DFT results

Task: estimate the HSEsol+SOC result for Ti2RhC (space group P63/mmc).
Answer: calculated band-gap energy 0.00 eV

Task: estimate the hybrid DFT (HSE06) result for TiSi2C3 (space group P3m1) (at 10 gigapascals).
Answer: calculated band-gap energy 2.02 eV

Q: What does DFT-PBEsol give for GePb3C3Sn (space group Amm2)?
A: The calculated band-gap energy is 0.00 eV.

Task: estimate the hybrid DFT (HSE06) result for the gold vanadium selenide Au3VSe4 (space group P-43m).
Answer: calculated band-gap energy 1.25 eV

Q: What does hybrid DFT (HSE06) give for perovskite KMgF3 (+1.12% shear, axes [001] and [110])?
A: The calculated band-gap energy is 9.46 eV.

Task: estimate the DD-r2SCANH result for the rubidium sodium indium iodide Rb2NaInI4 (space group P2/m).
Answer: calculated band-gap energy 4.53 eV

Task: estimate the PBEsol0 result for the cesium lithium chloride CsLiCl2 (space group P4/nmm).
Answer: calculated band-gap energy 6.95 eV

Q: What does r2SCANh give for Cu2CdSnS2TeSe (space group P1)?
A: The calculated band-gap energy is 0.69 eV.

Task: estimate the optPBE-vdW result for 1T-PdSe2.
Answer: calculated band-gap energy 0.00 eV
Experimentally, PdSe2 (layered pentagonal, Pbca) has a band gap of 0.5 eV (optical transmission and reflection).

Task: estimate the PBEsol+DMFT result for the beryllium ruthenium hydride Be2RuH6 (space group Fm-3m).
Answer: calculated band-gap energy 2.35 eV

Task: estimate the hybrid DFT (HSE06) result for the manganese tin bromide MnSnBr6 (space group R-3).
Answer: calculated band-gap energy 2.25 eV

Task: estimate the HSE12s result for the lanthanum gold germanide LaAuGe2 (space group R-3m).
Answer: calculated band-gap energy 0.00 eV

Q: What does hybrid DFT (HSE06) give for AgGaSSe (space group C2/m) (in the InGaSSe lattice)?
A: The calculated band-gap energy is 0.00 eV.
When AgGaSSe (alloy, I-42d) is measured, the band gap is 2.33 eV (nanostructure, UV-vis absorption edge extrapolation).

Q: What does HSE03 give for MgGeP2 (space group P-4m2) (-1.5% strain along [100], no Poisson relaxation)?
A: The calculated band-gap energy is 0.76 eV.
Measurements on unstrained MgGeP2 (sphalerite, F-43m) find a band gap of 2.0 eV.

Q: What does evGW@r2SCAN give for CsNa2SbSeS3 (space group Cm)?
A: The calculated band-gap energy is 4.79 eV.

Task: estimate the HSE06+D3(BJ) result for TaSn3S4Se4 (space group P3m1).
Answer: calculated band-gap energy 0.00 eV

Q: What does HSE12 give for the magnesium titanium carbide MgTi2C (space group R3m)?
A: The calculated band-gap energy is 0.00 eV.

Task: estimate the hybrid DFT (HSE06) result for Ag2HgGeSe2Te2 (space group Fmm2) (under uniaxial strain of -1.5% in the [100] direction).
Answer: calculated band-gap energy 0.31 eV

Task: estimate the HSE12s result for the indium gallium antimonide InGa4Sb5 (space group R3m) (at 3 gigapascals).
Answer: calculated band-gap energy 0.82 eV

Q: What does optB88-vdW give for the lead cadmium tin telluride Pb2CdSnTe4 (space group P4mm)?
A: The calculated band-gap energy is 0.00 eV.

Task: estimate the hybrid DFT (HSE06) result for PtZnSi4N4 (space group P42/mcm).
Answer: calculated band-gap energy 2.47 eV

Task: estimate the DFT (LDA) result for the niobium aluminum nitride Nb2AlN (space group R-3m).
Answer: calculated band-gap energy 0.00 eV

Task: estimate the rMS-RPBEl result for 1T-HfTe2 (at 1.5 gigapascals).
Answer: calculated band-gap energy 0.00 eV

Task: estimate the hybrid DFT (HSE06) result for BeInAlSe2S2 (space group C2).
Answer: calculated band-gap energy 2.77 eV